DFT results

Within DFT (PBE), intermetallic PtNi2 (I4/mmm, No. 139) (ε_[110] = +1.6%, uniaxial) is found to have an average volume per atom of 13 Å³ per atom.

As measured, GeHfO4 (I41/a) has a volume of 10.34 Å³/atom (diffraction). Within DFT-LDA, GeHfO4 (P63mc, No. 186) is found to have an average volume per atom of 24 Å³ per atom.

Within DFT (PBE), GaAlO3 (gallium aluminum oxide) (Cm, No. 8) (at 20 GPa) is found to have a volume strain ε_V of -13.37 %.

Ru4NiSi10 (ruthenium nickel silicide) (I4/m, No. 87) was studied in MACE-MPA-0 (machine-learned potential), where its ΔE_f equals -0.4 eV atom⁻¹.

InSbSe2Te (R3m, No. 160) (+1% isotropic strain within the (0001) plane) was studied in GLLB-SC, where its calculated band gap E_g equals 0.4 eV.

intermetallic PdNi3 (Cmmm, No. 65) (ε_[001] = +1%, uniaxial) was studied in MACE-MPA-0 (machine-learned potential), where its average volume per atom equals 12 Å³ per atom.

SnGe2SiO8 (Immm, No. 71) was studied in DFT (PBE), where its calculated band gap E_g equals 1.6 eV.

Measurements on unstrained CuInTe2 (I-42d) find a volume of 29.33 Å³/atom (diffraction). Within PET-MAD-S 1.6 (machine-learned potential), CuInTe2 (I-42d) (+1.5% biaxial strain in the (110) plane) is found to have an average volume per atom of 31 Å³ per atom.

VNbO4 (vanadium niobium oxide) (P-421m, No. 113) (ferromagnetic) was studied in DFT (PBEsol), where its unit-cell parameter a equals 4.679 Å, its c-axis length equals 5.895 Å, its volumetric mass density equals 5.349 g/cm³ and its average nearest-neighbour interatomic distance equals 1.964 Å.

Within DFT (PBE), Ir2PtCoSi4 (iridium platinum cobalt silicide) (Pm, No. 6) is found to have an average Co-site bond length (10 nearest neighbors) of 2.600 Å.

ordered Ge0.125Si0.875 (P-43m, No. 215) (biaxially strained by -3.6% in the (001) plane, cell otherwise fixed) was studied in GFN1-xTB (tight binding), where its strain-induced change in total energy equals 38.00 meV atom⁻¹ and its average in-plane stress (tensile positive) equals -8.315 GPa.

Within HSE06@PBE, MgZn4CdO6 (magnesium zinc cadmium oxide) (P3m1, No. 156) is found to have a calculated band gap E_g of 1.9 eV.